Simulation summary

Calculations on LiLa2AuO2Te2 in P-4m2 ((001) biaxial strain, ε = +0.75%) with MS-B86bl yield a calculated minimum direct energy gap of 1.406 eV.

With GGA-PBEsol, we obtain for SrLaAuS3 in Cmcm a calculated minimum direct energy gap of 1.561 eV.

With HSE06, we obtain for SrAg2S2 in I41/amd (-2% uniaxial strain along [110]) a calculated minimum direct energy gap of 2.955 eV, a strain energy of 1.059 meV per atom and a σ (uniaxial, tension positive) of -0.702 GPa.

With TPSSh, we obtain for CdZn3STe3 in R3m a calculated minimum direct energy gap of 1.603 eV.

Calculations on Lu2AgP2O in C2/m with HSE06 yield a calculated minimum direct energy gap of 0.440 eV.

Calculations on LiO in Pnma with HSE06 yield a calculated minimum direct energy gap of 5.337 eV. In experiments on LiO (P63/mmc), the optical gap is 3.0 eV (powder, 295 K, UV/Vis diffuse reflectance).

With GW (G₀W₀@r2SCAN), we obtain for KNaBa2Br6 in R3 ((0001) biaxial strain, ε = -0.75%) a calculated minimum direct energy gap of 7.187 eV.

Calculations on HgBe4S5 in I-4m2 with GAM yield a calculated minimum direct energy gap of 2.473 eV.

Calculations on Pb2CdSnS4 in R3m with PBE0+SOC (remark: doubtful: the cells may differ in a second way, such as a distortion that only some of them made, so their differences needn't come from the stated change) yield a calculated minimum direct energy gap of 1.427 eV.

Calculations on In5PAs2Sb2 in Imm2 with r2SCANh yield a calculated minimum direct energy gap of 0.456 eV.

With GGA-PBEsol, we obtain for Pb4SSe3 in R-3m a calculated minimum direct energy gap of 0.169 eV.

With evGW0@r2SCAN, we obtain for Sc2S3 in C2/c a calculated minimum direct energy gap of 2.803 eV. When Sc2S3 (Fddd) is measured, the band gap is 2.8 eV.

With HSE06, we obtain for CuPt-ordered GaAlAs2 in R3m (-1.5% biaxial strain in the (0001) plane) a calculated minimum direct energy gap of 1.913 eV.

With r2SCAN0, we obtain for 4H-SiC in P63mc (pressure: 2.5 GPa) a calculated minimum direct energy gap of 5.417 eV. Measurements on SiC (3C, F-43m) at ambient pressure find a smallest direct gap of 6.0 eV (298 K).

With WC, we obtain for Rb2Li4PSb in Pmm2 a calculated minimum direct energy gap of 0.550 eV.

Calculations on Ag2ZnSiS4 in Pmn21 (+2% biaxial strain in the (001) plane, other dimensions held) with B1WC yield a calculated minimum direct energy gap of 2.341 eV. As measured, unstrained Ag2ZnSiS4 (Pc) has an optical gap of 3.28 eV (at an unstated temperature, by diffuse reflectance spectroscopy).

Calculations on CsMg4PAs2 in P4/mmm with DD-PBE0 yield a calculated minimum direct energy gap of 2.196 eV.

With GGA-PBEsol, we obtain for AuReO4 in I-4 a calculated minimum direct energy gap of 1.320 eV.

With M11, we obtain for NaBC in P63/mmc a calculated minimum direct energy gap of 5.710 eV.

With MS-PBEl, we obtain for Mg2CdZn2S5 in I-4m2 a calculated minimum direct energy gap of 2.724 eV.

With HSE06, we obtain for 8H-ZnS ((10-10) biaxial strain, ε = -2.4%) a calculated minimum direct energy gap of 3.356 eV, a strain energy of 9.901 meV per atom and an average of the two in-plane principal stresses (tension taken as positive) of -3.351 GPa. Experimentally, unstrained ZnS (8H, P63mc) has a band gap of 3.83 eV.

With HSE06, we obtain for Al3P2As in I-4m2 (at 2 GPa) a calculated minimum direct energy gap of 2.569 eV.

With DD-r2SCANH, we obtain for K2NiF4-type Ba2SnO4 a calculated minimum direct energy gap of 5.671 eV.

With HSE06, we obtain for B3As2Sb in I-4m2 ((001) in-plane biaxial strain of +2%, no out-of-plane cell relaxation) a calculated minimum direct energy gap of 1.446 eV.

With SCAN+rVV10, we obtain for SrAl4O7 in C2/c ((001) biaxial strain, ε = +2%) a calculated minimum direct energy gap of 4.141 eV. In experiments on SrAl4O7 (C2/c), the optical gap is 5.11 eV (powder, doped with 15% Dy3+, combustion synthesis, UV absorption).

With HSE06, we obtain for ThO2 in Fm-3m (at 3 GPa) a calculated minimum direct energy gap of 6.280 eV. Experiment gives ThO2 (fluorite, Fm-3m) at ambient pressure a band gap of 6.0 eV.

Calculations on Hf2N2Se in P63/mmc (fixed Hf2N2S cell) with HSE06 yield a calculated minimum direct energy gap of 2.654 eV.

With r²SCAN, we obtain for Al2Se3 in R-3c a calculated minimum direct energy gap of 2.017 eV. When Al2Se3 (defect wurtzite, P63mc) is measured, the band gap is 3.1 eV (300 K).

With HSE06, we obtain for half-Heusler HfPdSn a calculated minimum direct energy gap of 1.763 eV.

With HSE06, we obtain for Sc2InN3 in P-3m1 a calculated minimum direct energy gap of 3.305 eV.

With HSE06, we obtain for Na2Cu2ZrSe4 in C2/m a calculated minimum direct energy gap of 0.497 eV and a directionally averaged hole effective mass (harmonic mean) of 0.446 m0.

With evGW@r2SCAN, we obtain for Ga6Se5S in P3m1 a calculated minimum direct energy gap of 2.443 eV.